formula, space group, system, method, remark, result, experiment
L21 NbNi₂Sn, -, "In-for-Sn substitution, 1 of 8 replaced", optPBE-vdW, doubtful: it includes the strain energy of another functional's geometry, substitution energy E_sub -0.11 eV, -
MnSn₂O₂Cl₂, C2/m, -, HSE06 hybrid DFT, not the ground state, m_h* (harmonic average over directions) 1.252 m_0; maximum local spin moment 4.341 μB, -
Ta₄In, I4/m, "(001)-oriented surface, 3.5 Å thick", GGA-PBEsol, -, work function φ 3.69 eV, -
Mg₂PtSn, P6₃/mmc, -, AM05, -, lowest optical phonon frequency at Γ (imaginary shown as negative) 54.42 cm⁻¹, -
Ba2Ca7Se3Te6, Cm, -, rev-vdW-DF2, -, m_h* (harmonic average over directions) 0.324 m_0, -
CrRh₂Te₄, C2/m, "(001)-oriented surface, 11.8 Å thick", r2SCAN meta-GGA, -, average DOS within approximately ±0.2 eV of the Fermi level 0.607 states/eV per atom; spin polarisation of the electronic states near the Fermi level 21.66 %; maximum local spin moment 3.231 μB, -
Mn₄NiAuN₂, P6̄m2, "(112̄0)-oriented surface, 4.2 Å thick", r2SCAN meta-GGA, doubtful, surface energy γ 1.52 J/m^2, -
SrAs₂Se₂S₂, P1, -, DD-r²SCANH, -, calculated band gap 2.11 eV, -
Cs₂CdNiF₆, Fm3̄m, "Al-for-Cd substitution, 1 of 4 replaced", GGA-PBEsol, not the ground state, a-axis lattice constant 8.567 Å; average distance from the dopant site to its 6 nearest neighbors 1.845 Å; ΔV/V (per-atom volumes) -0.759 %, -
Hf₃Co₂Au₃, P6̄2m, -, HSE06 hybrid DFT, -, average DOS within approximately ±0.2 eV of the Fermi level 0.442 states/eV per atom, -
InAl₇P₅As₃, Cm, "neutral Al monovacancy (site 7 of 7), 32-site supercell", r2SCAN meta-GGA, "doubtful: the cell, or its vacuum, may be too small for this result", maximum local spin moment 0.243 μB, -
cubic Hf₃N₄, -, "F-for-N substitution, 1 of 16 replaced", HSE06 hybrid DFT, -, calculated largest energy gap near the Fermi level 2.028 eV; calculated energy gap between occupied and unoccupied states 0.000 eV, undoped Hf3N4 (I-43d): band gap 2.05 eV (soft X-ray absorption and emission spectroscopy)
Mg₆CdZnS₈, P4/mmm, "Bi-for-S substitution (next to 6 Mg), 1 of 16 replaced", GGA-PBEsol, -, substitution energy E_sub 4.64 eV, -
LiInMn₄Rh₆, I4/mmm, -, GGA-PBEsol, -, ΔH_f -0.18 eV atom⁻¹, -
RbVN₂, Fd3̄m, -, r²SCAN+D3(BJ), -, calculated largest energy gap near the Fermi level 0.793 eV; calculated energy gap between occupied and unoccupied states 0.793 eV, -
RbAgO₂, C2/c, "N-for-O substitution, 1 of 16 replaced", HSE06 hybrid DFT, -, a-axis lattice constant 7.013 Å; length of lattice vector b 9.277 Å; lattice parameter c 5.815 Å; average distance from the dopant site to its 2 nearest neighbors 1.988 Å; ΔV/V (per-atom volumes) 0.516 %, -
CdHgS₂, Pna2₁, "(100)-oriented surface, 7.2 Å thick", sX-LDA, -, calculated band gap 1.80 eV, -
MgTiIrPt, I4̄m2, "(100)-oriented surface, 6.2 Å thick", rMS-RPBEl, doubtful: it includes the strain energy of another functional's geometry, surface energy γ 2.03 J/m^2, -
Co3Ag2Cu2, I4mm, -, HISS, -, average DOS within approximately ±0.2 eV of the Fermi level 0.224 states/eV per atom; spin polarisation of the electronic states near the Fermi level -9.46 %; maximum local spin moment 2.319 μB, -
Sc₂FeAl₄Ge₂, I4/mmm, "(100)-oriented surface, 8.0 Å thick", r2SCAN meta-GGA, doubtful, magnetization M 0.13 Bohr magnetons per atom, -
InGaP₂, P3m1, "(112̄0)-oriented surface, 8.0 Å thick", HSE06@PBE, -, calculated band gap 2.36 eV, "bulk InGaP2 (alloy, F-43m): band gap 1.9 eV (295 K)"
CaV₂O₆, C2/m, "Bi-for-vanadium substitution, 1 of 6 replaced", LAK, -, calculated largest energy gap near the Fermi level 2.649 eV; calculated energy gap between occupied and unoccupied states 2.649 eV, -
LaCoNi, P-6m2, "Zn substituting for Co, 1 in 8", HSE06 hybrid DFT, -, substitution energy E_sub -7.70 eV, -
WCo2Ni, I-4m2, "neutral Ni-on-Co antisite (site 2 of 2), 36-atom cell, from the pure elements", PET-OMat-S (machine-learned potential), -, E_form -0.17 eV, -
PbCdSn2S4, Pm, -, r²SCAN+rVV10, -, a-axis lattice constant 4.207 Å; length of lattice vector b 4.036 Å; lattice parameter c 11.37 Å, -
Na₂CoSe₂, Ibam, -, PBEsol+DMFT, not the ground state, largest lasting magnetic moment of any d shell in the paramagnetic regime 1.834 μB; maximum instantaneous local moment of a d shell 2.062 μB, -
Mg₂NbSb₃, Cmcm, -, GGA-PBEsol, -, 589 nm reflectivity 53.01 %; 589 nm extinction coefficient 3.095; 193 nm refractive index 0.918; 193 nm extinction coefficient 2.412, -
La₂Au₂Ga, P4/mbm, -, r²SCAN+SOC, -, average DOS within approximately ±0.4 eV of the Fermi level 0.650 states/eV per atom, -
Hf2Ir2Co2InGa, P-4m2, "Pb substituting for In, 1 in 4", r²SCAN+rVV10, doubtful: it includes the strain energy of another functional's geometry, substitution energy E_sub 1.16 eV, -
CaHf₂Ir₂, I4/mmm, -, r2SCAN meta-GGA, -, average DOS within approximately ±0.4 eV of the Fermi level 0.580 states/eV per atom, -
Mg2AgAuIn2Te6, P1, -, r2SCAN meta-GGA, -, mean atomic volume 33.7 Å³ per atom, -
PtNi₃Ge₂Si₂, P4mm, -, GGA-PBEsol, -, a-axis lattice constant 3.265 Å; lattice parameter c 9.667 Å; mass per unit volume 9.227 g/cm3; mean nearest-neighbour distance 2.358 Å; average distance between Ni and its 6 nearest neighbours 2.439 Å, -